How well do first-principles methods describe TlV4O10 (C2/m)?

### Volume
| source | value | notes |
|---|---|---|
| PBE+U | 14.41 Å³/atom | calculated |
| DFT-r2SCAN | 13.52 Å³/atom | calculated |
| expt. | 13.49 Å³/atom | diffraction |